First-principles data

We ran DFT-r2SCAN on rhombohedral AgGdS2 (R-3m, no. 166) and found that its elastic tensor component C44 is 5.69 GPa, its maximum local spin moment is 6.755 μB, its isotropic Poisson ratio (VRH) is 0.396, its longitudinal sound velocity vl (polycrystalline) is 3.794 km/s, its aggregate shear-wave velocity VS is 1.575 km/s and its Debye temperature from elastic constants is 190.2 K. We ran rVV10 on triclinic C12H10Cl2ZnN2O4 (P-1, no. 2) and found that its VRH shear modulus G is 8.15 GPa, its Young's modulus (Voigt–Reuss–Hill average) is 21.75 GPa and its isotropic Poisson ratio (VRH) is 0.334. When monoclinic Cr2PdTe4 (C2/m, no. 12) is calculated with DFT-PBEsol (remark: not the ground state), the volume per atom is 22.6 Å^3/atom. We ran v2-sregTM on L21 GaCo2Fe and found that its mean density of states in a window of roughly ±0.2 eV centred on EF is 0.237 states/eV per atom, its mean magnitude of the group velocity on the Fermi surface is 6.904 10⁵ m/s, its spin polarization P close to the Fermi level is 72.66 % and its maximum local spin moment is 2.748 μB. We ran r2SCAN+SOC on cubic Cu3Li (Pm-3m, no. 221) and found that its E_f is 0.00 eV atom⁻¹. We ran DFT-PBEsol on cubic BiZnBaNa (F-43m, no. 216) and found that its bulk modulus B0 is 26 GPa. When tetragonal InAuPd2 (P4/mmm, no. 123) is calculated with PBEsol+DMFT, the highest long-lived on-site d-electron moment in the paramagnetic (PM) phase is 0.014 μB, the highest instantaneous on-site magnetic moment of the d electrons is 0.666 μB and the quasiparticle mass enhancement 1/Z is 1.015. When tetragonal Bi2Eu2Yb2O (I4/mmm, no. 139) (+1.5% (001) biaxial strain) is calculated with DFT-r2SCAN (remark: 4f moments left out), the spin polarization P close to the Fermi level is 98.64 % and the maximum local spin moment is 6.568 μB. We ran DFT-HSE06 on half-Heusler ZrNiSn (F-43m) and found that its calculated electronic band gap is 0.61 eV. In experiments on it, the band gap is 0.5 eV (half-Heusler, single crystal, angle-resolved photoemission spectroscopy). When ZrHfSnSe6 (P3m1) is calculated with BEEF-vdW, the elastic tensor component C33 is 14.61 GPa, the elastic tensor component C44 is 3.13 GPa and the isotropic Poisson ratio (VRH) is 0.234. We ran PET-OMAD-S+D3(BJ) (machine-learned potential) on rhombohedral CdNa4As2 (R-3m, no. 166) and found that its lowest ω_opt(Γ) (< 0 if imaginary) is 32.04 1/cm. We ran DFT-r2SCAN on orthorhombic Sn3Pd2Ni6Sb (Pmm2, no. 25) (uniaxial strain ε = +1% along [001]) and found that its mean density of states in a window of roughly ±0.4 eV centred on EF is 0.620 states/eV per atom, its energy relative to the unstrained structure is 0.701 meV/atom and its uniaxial tensile stress (negative in compression) is 1.393 GPa. When Ni3In (I4/mmm) is calculated with PET-OMat-S (machine-learned potential), the E_f is -0.05 eV atom⁻¹. As measured, Ni3In (P63/mmc) has a formation enthalpy of -46.93 kJ/mol (298.15 K, experimental value quoted from Schmid). When monoclinic SnPtSe3 (C2/m, no. 12) is calculated with r2SCAN+rVV10, the mh* (harmonic average over directions) is 0.897 m0. We ran r2SCAN+rVV10 on Cr6InP (Pm-3) and found that its volume per atom is 12.3 Å^3/atom. When hexagonal NiPdFe (P-6m2, no. 187) is calculated with mBEEF, the calculated electronic band gap is 0.00 eV. We ran r2SCAN+rVV10 on molybdenum (Mo) (uniaxial strain ε = +1.2% along [001]) and found that its mean density of states in a window of roughly ±0.2 eV centred on EF is 0.568 states/eV per atom, its mean magnitude of the group velocity on the Fermi surface is 8.358 10⁵ m/s, its energy relative to the unstrained structure is 3.092 meV/atom and its uniaxial tensile stress (negative in compression) is 5.099 GPa. When YAgSe2 (C2/m) (+3% biaxial strain in the (100) plane) is calculated with DFT (LDA), the calculated electronic band gap is 1.53 eV. When orthorhombic MoHf2C2N (Imm2, no. 44) is calculated with PBEsol+DMFT, the highest long-lived on-site d-electron moment in the paramagnetic (PM) phase is 0.173 μB, the highest instantaneous on-site magnetic moment of the d electrons is 1.758 μB and the quasiparticle mass enhancement 1/Z is 1.099. When Ge4SiC5 (R3m) (at 4 GPa) is calculated with rev-vdW-DF2, the calculated electronic band gap is 0.00 eV. When tetragonal Ga2Co4VMg (P4/mmm, no. 123) is calculated with DFT-PBEsol, the mean density of states in a window of roughly ±0.2 eV centred on EF is 0.819 states/eV per atom, the spin polarization P close to the Fermi level is 40.89 % and the maximum local spin moment is 0.242 μB. When β-tantalum heminitride (ε_biax = +1.5% in the (0001) plane, all other strains zero) is calculated with PET-OMat-S (machine-learned potential), the energy relative to the unstrained structure is 11.55 meV/atom and the mean biaxial stress (tension positive) is 8.730 GPa. We ran DFT-HSE06 on trigonal ordered Cd0.5Hg0.5Se0.25Te0.75 (P3m1, no. 156) and found that its calculated minimum direct energy gap is 0.327 eV. We ran SCAN+rVV10 on orthorhombic hafnium pentatelluride (HfTe5) (Cmcm, no. 63) and found that its volume per atom is 33.2 Å^3/atom. Experiment gives it a volume of 32.95 Å³/atom (diffraction).